Computed values

At the rVV10 level, GeH2 (P43212) (remark: without LO-TO splitting) shows a highest optical phonon frequency at Γ of 1621 cm-1.
At the PBEsol level, LuCu4Ga (Cmmm) (remark: without LO-TO splitting) shows a highest optical phonon frequency at Γ of 297 cm-1.
According to PBEsol, Hf2HgI2Br2 (C2/m) has an E_f of -0.94 eV atom⁻¹.
According to PBEsol, Au3Zn (P63/mmc) has a lowest ω_opt(Γ) (< 0 if imaginary) of 15.82 cm-1, a phonon-limited basal-plane resistivity at room temperature of 11.50 uOhm cm, a c-axis ρe-ph at room temperature of 6.386 uOhm cm, an electron-phonon coupling parameter of 0.434 and an electron mean free path λ (300 K) of 11.48 nm.
According to PET-MAD-S 1.6 (machine-learned potential), TiRh5 (Cmmm) (uniaxial strain ε = +1% along [001]) has a lowest ω_opt(Γ) (< 0 if imaginary) of 128.0 cm-1.
At the r²SCAN level, NbFePt2 (P4/mmm) shows a lowest ω_opt(Γ) (< 0 if imaginary) of 72.76 cm-1.
According to SevenNet-0 (machine-learned potential), NaBaAgGeSe4 (I-4) (in the NaBaAgSnSe4 lattice) has a lowest ω_opt(Γ) (< 0 if imaginary) of 29.16 cm-1.
According to SCAN, CdPd5As (P4/mmm) (remark: doubtful: it includes the strain energy of another functional's geometry) has an E_f of -0.44 eV atom⁻¹.
At the r2SCAN+D3(BJ) level, Ba2Sb2O5 (P21/c) shows a theoretical energy band gap of 2.16 eV.
At the PET-OMat-S (machine-learned potential) level, PtLiZn (I4mm) shows a lowest ω_opt(Γ) (< 0 if imaginary) of 153.6 cm-1.
According to PBEsol, t-ZrO2 (remark: doubtful; without LO-TO splitting) has a highest optical phonon frequency at Γ of 640 cm-1. Measurements on it find a highest zone-centre phonon of 648 cm⁻¹ (tetragonal, powder, Raman spectroscopy).
At the HISS level, MnIrCoSi (F-43m) (pressurized to 12 GPa) shows an atomic volume of 11.9 A^3/atom.
According to optB88-vdW, Ti2Rh (I4/mmm) (remark: without LO-TO splitting) has a highest optical phonon frequency at Γ of 335 cm-1.
At the optPBE-vdW level, cubic Laves phase LaIr2 shows a lowest ω_opt(Γ) (< 0 if imaginary) of 54.56 cm-1.
According to PBEsol+D3(BJ), CsSr2O6I (R-3) has a lowest ω_opt(Γ) (< 0 if imaginary) of 57.43 cm-1, a mean electronic dielectric constant ε∞ of 3.395, a directionally averaged long-wavelength refractive index of 1.843 and a birefringence (ne − no) of 0.011.
According to r2SCAN+D3(BJ), Lu2PbBr2 (R-3m) (on the lattice of Lu2PbCl2) (remark: without LO-TO splitting) has a highest optical phonon frequency at Γ of 170 cm-1.